Mg₆SbPAs₂ (space group #42)
functional: GGA-PBEsol
remark: doubtful
static εr: 14.4

CdMg₃S₂Se₂ (space group #35)
functional: GGA-PBEsol
static εr: 7.6

zirconium tetrachloride (space group #13)
functional: PBE+D3(BJ)
static εr: 6.0

Al2AsP (space group P-4m2)
functional: PBEsol+D3(BJ)
remark: doubtful
static εr: 10.8

chalcopyrite copper aluminum disulfide
functional: GGA-PBE
static εr: 8.7
measured: static permittivity 7

InGaAl₄P₄As₂ (space group #5)
functional: GGA-PBEsol
static εr: 11.9

InAlO₃ (indium aluminum oxide) (space group #155)
functional: GGA-PBEsol
static εr: 13.1

Zn4TeS2Se (space group Pm)
functional: GGA-PBEsol
remark: doubtful
static εr: 10.6

lithium indium oxide (space group #166)
functional: GGA-PBEsol
static εr: 27.0

Sr₂TiSnO₆ (strontium titanium tin oxide) (space group #225)
functional: GGA-PBE
static εr: 55.3

Li₂TaNbO₆ (lithium tantalum niobium oxide) (space group #146)
functional: GGA-PBE
static εr: 23.5

Hf₂ZrTiO₈ (hafnium zirconium titanium oxide) (space group #3)
functional: GGA-PBE
static εr: 23.0

CdZn₅S₃Se₃ (space group #156)
functional: GGA-PBEsol
remark: doubtful
static εr: 10.1

AlGaI₆O₁₈ (space group #143)
functional: GGA-PBEsol
static εr: 10.0

Li4ZnCdCl8 (space group F-43m)
functional: GGA-PBEsol
static εr: 8.5

magnesium metasilicate (space group #12)
functional: GGA-PBEsol
static εr: 12.5
measured: MgSiO3 (phase not stated): static permittivity 6 (ceramic, at 1 MHz)

TiSiC2 (space group P63mc)
functional: GGA-PBEsol
remark: doubtful
static εr: 24.3

In₂ScAlN₄ (indium scandium aluminum nitride) (space group #10)
functional: GGA-PBE
remark: doubtful
static εr: 50.8

HfSnO₄ (hafnium tin oxide) (space group #51)
functional: r²SCAN
static εr: 6.3

AlInN₂ (aluminum indium nitride) (space group #160)
functional: r²SCAN
remark: doubtful
static εr: 10.2

Ba2SnTiO6 (space group P4mm)
functional: GGA-PBE
static εr: 30.0

ZrSnGe₂O₈ (space group #21)
functional: GGA-PBEsol
static εr: 13.5

sodium germanate (space group #36)
functional: GGA-PBEsol
static εr: 6.1

zinc metastannate (space group #12)
functional: GGA-PBE
static εr: 9.2